Calculated properties

Within GGA-PBEsol, YZr2Rh4Zn [R-3m] is found to have a volume of 17 Å³ per atom.
Within HSE, CoCuIn [I4mm] is found to have a volume of 14 Å³ per atom.
Pd5PbAs [P4/mmm] was studied in r²SCAN, where its volume equals 17 Å³ per atom.
C8H10N14O4 [P-1] was studied in r2SCAN+D4, where its volume equals 10 Å³ per atom. Experimentally, it has a volume of 9.96 Å³/atom (150 K, diffraction).
Within HSE, MgPb4SSe4 [I4/m] (-1% biaxial strain in the (001) plane) is found to have a volume of 27 Å³ per atom.
HgCdSeTe [P-4m2] was studied in GGA-PBEsol, where its volume equals 31 Å³ per atom.
SmNiRuGe2 [I-4m2] was studied in PBEsol+U (remark: doubtful: the cell isn't fully relaxed), where its volume equals 18 Å³ per atom.
Within PET-MAD-S 1.6 (machine-learned potential), ordered Hg0.2Zn0.8Te [R3m] (+1% uniaxial strain along [0001]) is found to have a volume of 30 Å³ per atom.
Within PET-OMAD-S+D3(BJ) (machine-learned potential), Sr2OTe [P4/nmm] is found to have a volume of 25 Å³ per atom.
Fe3Si [Fm-3m] (spins alternating (110) planes) was studied in GGA-PBEsol, where its volume equals 11 Å³ per atom. Measurements on Fe3Si (Fm-3m) find a volume of 11.24 Å³/atom (diffraction).
Within SOGGA, SrNa2SiTe4 [I222] is found to have a volume of 32 Å³ per atom.
HfNbGaC [Pm] was studied in r²SCAN, where its volume equals 15 Å³ per atom.
Within r2SCAN+D3(BJ), La2Sb2O4I3Br [I4mm] is found to have a volume of 24 Å³ per atom.
C2H6Cd [P21/c] (at 1 GPa) was studied in HSE06+D3, where its volume equals 10 Å³ per atom. When C2H6Cd (P21/c) at ambient pressure is measured, the volume is 11.16 Å³/atom (150 K, diffraction).
Sc4PdPt2Ga [R-3m] was studied in HSE12s, where its volume equals 18 Å³ per atom.
Pd2NiGe4 [R-3m] was studied in r2SCAN+rVV10, where its volume equals 16 Å³ per atom.